1. 2H-NbSe2 (P63/mmc): LDA volume 20.0 Å³/atom; vs measured: volume 21.44 Å³/atom (diffraction)
2. In2NAs (#160), Sn atom occupying an In lattice site (3-fold site), 7.14% Sn doping: PBEsol density of states within about 0.4 eV of the Fermi level 0.207 states/eV per atom
3. TiPt3SSe7 (Pm), neutral Pt vacancy (next to 2 S and 4 Se), 24-atom cell, from the pure elements: PBE (remark: doubtful: it includes the strain energy of another functional's geometry) formation energy 2.74 eV
4. TiNbC2 (R-3m), W substituting for Ti, 1 in 7: PET-OMat-S (machine-learned potential) substitution energy 1.85 eV
5. Mo2C(010) slab (#60), 12.1 Å slab: LDA theoretical band gap 0.00 eV; vs measured: bulk Mo2C (alpha-Mo2C, orthorhombic, Pbcn): band gap 0 eV (a metal, no gap)
6. Sn3ZnO4 (#38): PBE+D3(BJ) lowest optical phonon at the zone centre (negative if imaginary) 64.64 cm⁻¹, mean electronic relative permittivity 6.874, long-wavelength refractive index (mean over directions) 2.622
7. AuCu3 (#187), neutral antisite Au on the Cu sublattice (next to 12 Cu), supercell size: 36 atoms: PBEsol density of states within about 0.4 eV of the Fermi level 0.315 states/eV per atom
8. CaNi2Si2(100) slab (#139), 4.0 Å slab: LDA work function 4.00 eV
9. rutile GeO2: PBEsol volume 9.5 Å³/atom; vs measured: volume 9.26 Å³/atom (diffraction)
10. Si(001) slab, slab thickness 5.4 Å, H-passivated: LDA electron affinity 3.47 eV
11. antifluorite Ca2Si(111) slab, 4.1 Å slab: r²SCAN surface energy 0.54 J/m2
12. LiLaSb2 (#129): SevenNet-0 (machine-learned potential) lowest optical phonon at the zone centre (negative if imaginary) 37.84 cm⁻¹
13. B2CS(11-20) slab (#160), 8.7 Å slab: PBEsol electron affinity 4.21 eV
14. rocksalt PbS(001) slab, 8.8 Å slab: PBEsol mean distance to the nearest neighbour 2.854 Å, distance between the film's outermost nuclei 5.735 Å, shortest distance between two atoms 2.841 Å
15. Cd2Hg2ZnTe5 (R3m): rev-vdW-DF2 elastic constant C33 48.06 GPa, elastic constant C44 10.50 GPa, Poisson's ratio (Hill average) 0.352
16. SnGe4Se2Te3 (#8), neutral antisite Ge on the Se sublattice (site 2 of 2), supercell size: 30 atoms: r²SCAN theoretical widest gap near the Fermi level 0.285 eV, theoretical gap between filled and empty levels 0.000 eV